First-principles data

## α-PbO2-type SnO2
HSE06 hybrid DFT results
computed Eg (direct): 3.21 eV
experimental value: SnO2 (Pbcn): band gap 3.74 eV (film, optical transmission)

## CaTi3O7 in No. 62
r2SCAN meta-GGA results
net magnetic moment μ: 0.00 μB/atom

## Tm2Ru3Ge5 in No. 72, (011)-oriented surface
r2SCAN meta-GGA results
electron work function: 4.33 eV

## Ba2SrTeO6 in No. 12
r2SCAN+rVV10 results
crystal density: 6.19 g/cm³
decomposition energy ΔEd (compound minus competing phases): -45 meV/atom
E_coh per atom: 5.23 eV atom⁻¹

## Li18Cd11In2Sn9S39 in No. 1
r2SCAN meta-GGA results
formation enthalpy: -0.98 eV atom⁻¹

## CdGaSbS in No. 160
HSE06 hybrid DFT results
computed band gap: 0.91 eV

## KMn8O16 in No. 1
r2SCAN+U results
computed band gap: 0.49 eV

## PtCuBe4 in No. 216, (211)-oriented surface
r2SCAN meta-GGA results
surface energy: 2.29 J m-2

## Th2CuAu3 in No. 191
r2SCAN meta-GGA results
G: 34 GPa
elastic modulus (E): 92 GPa

## Hf2In2C in P63/mmc
r2SCAN meta-GGA results
B0: 112 GPa

## KNbTe2 in P63/mmc
r2SCAN+rVV10 results
computed band gap: 0.74 eV

## SrHPO4 in P212121
HSE06 hybrid DFT results
smallest vertical energy difference, up to 5 eV, between the electron band and the next band near the conduction band edge in HSE06: 1.69 eV

## ordered Cs0.5K0.5Se in No. 26
r2SCAN+rVV10 results
V/N: 33.9 A^3/atom

## ReAl in No. 129
r2SCAN meta-GGA results
V/N: 14.1 A^3/atom

## Li2Ga2TiGeO8 in No. 17, (012)-oriented surface
r2SCAN meta-GGA results
surface energy: 1.41 J m-2

## Ni3In2Si2 in No. 11
r2SCAN meta-GGA results
computed band gap: 0.00 eV